BiInTe3 (R3m) by r²SCAN → volume 32.0 Å³/atom
V2MnPd9 (P4/mmm) by GGA-PBEsol → volume 14.2 Å³/atom
K2AlGaSe4 (C2), C2 order with 33% unlike pairs by PET-OMAD-S (machine-learned potential) → volume 29.1 Å³/atom
Cr2Ru (Fd-3m), at 1.5 GPa by GAM → volume 12.2 Å³/atom
NbMo5 (P-3m1) by GGA-PBEsol → volume 15.6 Å³/atom
MnFe5Ni2 (Pmmm) by GGA-PBEsol → volume 11.2 Å³/atom
WNi7 (P-6m2) by r²SCAN → volume 11.1 Å³/atom
Ga4Si2TeSe (I-4), at 2 GPa by PET-MAD-S 1.6 (machine-learned potential) → volume 23.6 Å³/atom
TiPt6Ge6 (P6/mmm) by PET-OMat-S (machine-learned potential) → volume 17.0 Å³/atom
MoPt4Ni3 (I4/mmm) by EAM (force field) → volume 13.4 Å³/atom
ordered InP0.4Sb0.6 (Immm) by SevenNet-0 (machine-learned potential) → volume 25.9 Å³/atom
Hf6ZrTiN2 (I4/mmm) by GGA-PBEsol → volume 17.5 Å³/atom
Gd4PtHg2Ga (Pmmm), -2.25% uniaxial strain along [010] by GGA-PBEsol → volume 23.3 Å³/atom
C8H7BrO2 (P-1), -1% biaxial strain in the (001) plane by rVV10 → volume 10.3 Å³/atom [expt.: unstrained C8H7BrO2 (P-1): volume 10.70 Å³/atom (173 K, diffraction)]
MgVF5 (C2/c) by HSE06 → volume 12.1 Å³/atom
Ba2BiVN4 (P4mm), at 4 GPa by GGA-PBEsol → volume 16.9 Å³/atom